{"compound": "HfZrVNb2N5", "space_group": "Imm2", "method": "DFT-r2SCAN", "computed band gap Eg [eV]": 0.0}
{"compound": "TaMoSe4", "space_group": "P2/m", "system": "at 1.5 GPa", "method": "vdW-DF-cx", "computed band gap Eg [eV]": 0.0}
{"compound": "Y2SnSiO7", "space_group": "Cm", "system": "at the lattice parameters of Y2GeSiO7", "method": "HSEsol", "computed band gap Eg [eV]": 5.3}
{"compound": "TiTaAl2", "space_group": "C2/m", "system": "+0.75% uniaxial strain along [010]", "method": "DFT (LDA)", "computed band gap Eg [eV]": 0.0}
{"compound": "Pb2ZrTiO6", "space_group": "Fm-3m", "method": "DFT-PBE", "computed band gap Eg [eV]": 2.4}
{"compound": "LaBiAl2O6", "space_group": "P-3m1", "method": "DFT-PBE", "computed band gap Eg [eV]": 2.3}
{"compound": "InGaAlSb3", "space_group": "Cm", "method": "DFT-PBE", "computed band gap Eg [eV]": 0.4}
{"compound": "MgZn3O4", "space_group": "R3m", "system": "-1.5% (10-10) biaxial strain", "experiment": "Mg0.25Zn0.75O (alloy, wurtzite, P63mc): band gap = 3.8 eV (film, 300 K, optical absorption)", "method": "PBEsol+D3(BJ)", "computed band gap Eg [eV]": 1.0}
{"compound": "Bi5SbSeTe8", "system": "free-standing 2D crystal, uniaxial strain of +1.5% parallel to the shortest primitive vector", "method": "DFT-r2SCAN", "computed band gap Eg [eV]": 1.0}
{"compound": "NaCl-type SnSe", "experiment": "SnSe (B29, Pnma): band gap = 0.88 eV", "method": "DFT-HSE06", "remark": "doubtful: the step to a band edge, which was taken from another method's bands, may not hold here", "computed band gap Eg [eV]": 0.0}
{"compound": "SrZrO3", "space_group": "P4/mbm", "method": "DFT-PBE", "computed band gap Eg [eV]": 3.3}
{"compound": "Pb6S5Se", "space_group": "C2/m", "system": "+1.5% (100) biaxial strain", "method": "DFT-PBE", "computed band gap Eg [eV]": 0.3}
{"compound": "WReS2Se2", "space_group": "Pm", "system": "+1.5% (001) biaxial strain", "method": "DFT (LDA)", "computed band gap Eg [eV]": 0.0}
{"compound": "Pt2Pd2GeSi3", "space_group": "Pm", "system": "under uniaxial strain of -1.5% in the [001] direction", "method": "DFT-PBEsol", "computed band gap Eg [eV]": 0.0}
{"compound": "PbS", "space_group": "P63/mmc", "experiment": "PbS (NaCl type, Fm-3m): band gap = 0.42 eV (300 K, direct)", "method": "DFT-PBE", "computed band gap Eg [eV]": 1.4}
{"compound": "RuNi3Si8", "space_group": "Cmmm", "system": "-1% (001) biaxial strain", "method": "DFT-PBEsol", "computed band gap Eg [eV]": 0.0}